Simulation summary

| Crystal | Symmetry | System | Theory | Remark | Result | observed |
|---|---|---|---|---|---|---|
| SnCd3STe3 | Pm | - | DFT (r2SCAN) | - | elastic-constant Debye temperature T_D 156.7 K | - |
| ScPdCuGe2 | I-4m2 | biaxially strained by -2.4% in the (001) plane | DFT-PBEsol | - | mean atomic volume 15.7 A^3/atom | - |
| HfGeO4 | Cmmm | at 20 GPa | DFT (r2SCAN) | - | mean atomic volume 10.2 A^3/atom | HfGeO4 (I41/a) at ambient pressure: volume 10.34 Å³/atom (diffraction) |
| In2Ga2S3Se | R3m | - | HSE06+D3(BJ) | - | computed energy band gap 1.69 eV | - |
| Ba3HfZrSnO9 | P3m1 | - | DFT-PBEsol | - | heat of formation -3.06 eV/atom | - |
| BaNb2O6 | P4/mmm | - | hybrid DFT (HSE06) | doubtful | hole effective mass (harmonic mean over directions) 1.318 m₀ | - |
| LaGaZn | C2/m | - | DFT (r2SCAN) | - | ρ 6.735 g/cm3; mean NN distance 2.780 Å; unit-cell parameter a 10.72 Å; b lattice parameter 4.629 Å; lattice constant c 7.603 Å; ∠(a, c) of the conventional cell 134.3 degrees | - |
| GdGeO | C2/m | - | SevenNet-l3i5 (machine-learned potential) | - | heat of formation -2.22 eV/atom | - |
| Mg2Zn3S2Te3 | Imm2 | - | DFT-PBEsol | - | mean atomic volume 25.8 A^3/atom | - |
| NaSr2CsCl6 | R3 | on the lattice of NaSr2TlCl6 | hybrid DFT (HSE06) | - | computed energy band gap 6.49 eV | - |
| Rb2Zn2H4ClF | I4/mmm | - | rVV10 | - | lowest zone-centre optic mode frequency (negative when imaginary) -1491 cm⁻¹ | - |
| MoWRh4Cu2 | Cmmm | - | vdW-DF3-opt1 | - | mean atomic volume 13.6 A^3/atom | - |